Q: What does PBE give for ZnPbSSe (space group Pmm2, #25)?
A: The computed smallest direct gap is 0.536 eV.

Task: estimate the SCAN result for SnRh₂V (space group I4/mmm, #139) (+0.5% biaxial strain in the (001) plane).
Answer: volume 15.0 Å³/atom
As measured, unstrained SnRh2V (I4/mmm) has a volume of 15.04 Å³/atom (diffraction).

Task: estimate the PBE+D3(BJ) result for rhombohedral bismuth(III) iodide (remark: without LO-TO splitting).
Answer: top optical phonon 137 cm-1

Task: estimate the PBEsol result for AlCeGe (space group I4₁md, #109) (+1.5% uniaxial strain along [100]).
Answer: net moment 0.31 μB/atom
Measurements on unstrained AlCeGe (I41md) find a saturation moment per atom of 0.2667 μB (in a saturating field, along a, 1.8 K, vibrating-sample magnetometry at 140 kOe).

Q: What does r2SCAN give for Sn₂LuRbO₆ (space group Amm2, #38) (at 1.5 GPa)?
A: The volume is 13.3 Å³/atom.

Task: estimate the PBE result for BiNaO₂ (space group P4mm, #99).
Answer: volume 16.9 Å³/atom
Experimentally, BiNaO2 (C2/c) has a volume of 15.60 Å³/atom (diffraction).

Q: What does PBE give for AlFeBi₂O₆ (space group P4/mmm, #123)?
A: The density is 8.849 g/cm³, the mean distance to the nearest neighbour is 2.062 Å, the lattice constant a is 3.812 Å, the lattice constant c is 7.708 Å and the mean distance from the Bi site to its 12 nearest neighbours is 2.705 Å.

Q: What does PET-MAD-S 1.6 (machine-learned potential) give for a sheet of BN (-2.4% uniaxial strain along a shortest lattice vector)?
A: The lowest optical phonon at the zone centre (negative if imaginary) is 694.0 cm⁻¹.

Q: What does MACE-MPA-0 (machine-learned potential) give for AlIr (space group P3m1, #156) (-3% biaxial strain in the (0001) plane)?
A: The volume is 13.9 Å³/atom.

Q: What does PBEsol give for InAl₃N₄ (space group Pm3̄m, #221)?
A: The density is 5.439 g/cm³, the mean distance to the nearest neighbour is 2.126 Å, the lattice constant a is 4.252 Å and the mean distance from the N site to its 6 nearest neighbours is 2.126 Å.

Q: What does PBEsol give for AlGa₂N₃ (space group Cm, #8)?
A: The computed smallest direct gap is 2.540 eV.
In experiments on AlGa2N3 (alloy, P63mc), the band gap is 4.09 eV (film, photoluminescence peak).

Q: What does r2SCAN give for ZnK₆S₄ (space group P6₃mc, #186) (remark: doubtful)?
A: The hole mass (harmonic mean over directions) is 1.566 m_e.

Task: estimate the GFN1-xTB (tight binding) result for Al₅P₄Sb (space group I4̄, #82).
Answer: bulk modulus 68 GPa

Task: estimate the r2SCAN result for CdLi (space group P6̄m2, #187).
Answer: density of states within about 0.2 eV of the Fermi level 0.392 states/eV per atom and mean Fermi velocity 10.11 10⁵ m/s

Q: What does revPBE give for NbRu2Al (space group P4/mmm) (+2.25% shear strain between [110] and [001])?
A: The computed band gap is 0.00 eV.

Task: estimate the PBE result for Hg₂NCl (space group R3m, #160) (at 2 GPa).
Answer: volume 22.9 Å³/atom

Q: What does rev-vdW-DF2 give for SiC (space group P-6m2)?
A: The volume is 13.8 Å³/atom.
Experiment gives SiC (R3m) a volume of 10.35 Å³/atom (diffraction).

Task: estimate the HSE06@PBE result for CdZnS2 (space group P3m1) (-3.6% uniaxial strain along [1-100]).
Answer: computed band gap 2.34 eV

Q: What does PBE+D3(BJ) give for MoWS₄ (space group P6̄m2, #187) (+3.6% uniaxial strain along [0001], other dimensions held) (remark: without LO-TO splitting)?
A: The top optical phonon is 464 cm-1.

Q: What does rev-vdW-DF2 give for SbBN₂ (space group P3̄m1, #164)?
A: The lowest optical phonon at the zone centre (negative if imaginary) is 10.39 cm⁻¹.

Q: What does PW91 give for TaTiN2 (space group Imm2)?
A: The lowest optical phonon at the zone centre (negative if imaginary) is 219.4 cm⁻¹.

Q: What does PBE give for PdPt₆Li (space group P4/mmm, #123) (-3% uniaxial strain along [001])?
A: The density of states within about 0.2 eV of the Fermi level is 1.063 states/eV per atom, the energy relative to the unstrained cell is 6.212 meV/atom and the uniaxial stress, positive in tension is -4.376 GPa.

Q: What does PBE+D3 give for Cs2SnI6 (space group Fm-3m) (+0.5% biaxial strain in the (110) plane)?
A: The energy relative to the unstrained cell is 0.164 meV/atom and the mean in-plane stress, positive in tension is 0.111 GPa.

Task: estimate the r2SCAN result for TiGe₂O₆ (space group C2, #5).
Answer: shear modulus (Hill average) 16.45 GPa, Young's modulus (Hill average) 40.15 GPa, Poisson's ratio (Hill average) 0.220, longitudinal speed of sound in a polycrystal 3.601 km/s and transverse speed of sound in a polycrystal 2.157 km/s

Task: estimate the r2SCAN result for NiCo₂PdSi₈ (space group C2/m, #12).
Answer: mean distance from the Pd site to its 8 nearest neighbours 2.457 Å

Q: What does RPBE+D3 give for diarsenic triselenide (space group C2/m, #12)?
A: The computed smallest direct gap is 0.765 eV.
When As2Se3 (phase not stated) is measured, the smallest direct gap is 2.0 eV (single crystal, 300 K, optical absorption).

Q: What does PBE give for SnNiCu₂ (space group Amm2, #38) (+2% biaxial strain in the (001) plane)?
A: The computed band gap is 0.00 eV.

Task: estimate the PET-OMat-S (machine-learned potential) result for NbTa₄N₅ (space group P6̄m2, #187).
Answer: volume 11.0 Å³/atom

Task: estimate the PBEsol result for TiFe₂PbO₆ (space group R3, #146).
Answer: volume 11.2 Å³/atom

Task: estimate the r2SCAN result for Os₂LuSi₂ (space group I4/mmm, #139) (+1.5% biaxial strain in the (100) plane).
Answer: volume 16.6 Å³/atom

Q: What does PBEsol give for Al₄Ga₂As₃Sb₃ (space group Cm, #8) (+1.5% biaxial strain in the (100) plane)?
A: The volume is 26.2 Å³/atom.

Task: estimate the MACE-MPA-0 (machine-learned potential) result for zincblende aluminium nitride (+0.8% uniaxial strain along [111]).
Answer: energy relative to the unstrained cell 0.821 meV/atom and uniaxial stress, positive in tension 3.064 GPa